{"compound": "Ge7C", "space_group": "Cm", "system": "(010) surface, 7.6 Å film", "method": "PBE+D3", "remark": "doubtful: the gap is so narrow that the bands may be crossed or inverted", "calculated minimum direct energy gap [eV]": 0.225}
{"compound": "zincblende aluminum nitride (110) surface", "system": "7.8 Å thick film", "method": "HSE03", "calculated minimum direct energy gap [eV]": 3.636, "measured": "AlN (F-43m): smallest direct gap = 5.93 eV (film, spectroscopic ellipsometry)"}
{"compound": "wurtzite zinc telluride (10-10) surface", "space_group": "P6_3mc, hexagonal", "system": "14.8 Å thick film", "method": "DFT-PBEsol", "calculated minimum direct energy gap [eV]": 1.590, "measured": "ZnTe (P63mc): band gap = 2.3 eV (nanostructure, micro-photoluminescence of single nanowires at room temperature)"}
{"compound": "ordered W0.5Mo0.5O2Br2", "space_group": "Pm, monoclinic", "system": "nanosheet, 2 monolayers", "method": "HSE06@PBE", "calculated minimum direct energy gap [eV]": 2.263}
{"compound": "ordered In0.5Al0.5N", "space_group": "P3m1, trigonal", "method": "GLLB-SC", "calculated minimum direct energy gap [eV]": 2.047, "measured": "In0.5Al0.5N (alloy, wurtzite, P63mc): optical gap = 2.56 eV (film, sputtered on sapphire, degenerate n-type 10^20-10^21 cm-3, Burstein-Moss shifted)"}
{"compound": "Mo3 S1 Se3 Te2", "space_group": "Cm, monoclinic", "method": "DFT (LDA)", "calculated minimum direct energy gap [eV]": 1.154}
{"compound": "N2 S1 Zr2", "space_group": "P6_3/mmc, hexagonal", "method": "HSE06@PBE", "calculated minimum direct energy gap [eV]": 2.792}
{"compound": "Al2 As1 Bi1 (11-20) surface", "space_group": "P3m1, trigonal", "system": "6.4 Å thick film", "method": "DFT-PBE", "calculated minimum direct energy gap [eV]": 0.597}
{"compound": "α-bismuth(III) telluride", "system": "nanosheet, 2 monolayers", "method": "HSE06@PBE", "calculated minimum direct energy gap [eV]": 0.986, "measured": "bulk Bi2Te3 (R-3m): smallest direct gap = 0.18 eV"}
{"compound": "Si5 Sn1 (010) surface", "space_group": "Imm2, orthorhombic", "system": "H-terminated 5.9 Å slab", "method": "HSE06@PBE", "calculated minimum direct energy gap [eV]": 1.797}
{"compound": "B2 N1 P1", "system": "(11-20)-oriented film, ~7 Å thick, indexed on the ordered crystal's axes, outermost P replaced by As", "method": "r²SCAN+D4", "calculated minimum direct energy gap [eV]": 1.198}
{"compound": "Mo1 Se1 Te1", "space_group": "P6_3mc, hexagonal", "system": "nanosheet, thickness 1 layer", "method": "DFT (LDA)", "calculated minimum direct energy gap [eV]": 1.331}
{"compound": "ordered In0.5Al0.5P0.5Sb0.5 (11-20) surface", "space_group": "R3m, rhombohedral", "system": "4.3 Å thick film", "method": "DFT-PBE", "calculated minimum direct energy gap [eV]": 1.777}
{"compound": "NaNO2", "space_group": "Imm2", "system": "(010) surface, 11.0 Å film", "method": "DFT-r2SCAN", "calculated minimum direct energy gap [eV]": 2.418, "measured": "bulk NaNO2 (Imm2): optical gap = 3.14 eV (single crystal, 298 K, approximate, optical absorption edge)"}
{"compound": "Bi1 Ca1 F1 Zn1 (100) surface", "space_group": "P4/nmm, tetragonal", "system": "8.4 Å thick film", "method": "HSE06@PBE", "calculated minimum direct energy gap [eV]": 0.551}
{"compound": "orthorhombic bismuth(III) selenide (100) surface", "space_group": "Pnma, orthorhombic", "system": "17.5 Å thick film", "method": "HSE06@PBE", "calculated minimum direct energy gap [eV]": 1.584, "measured": "bulk Bi2Se3 (tetradymite type, R-3m): band gap = 0.28 eV"}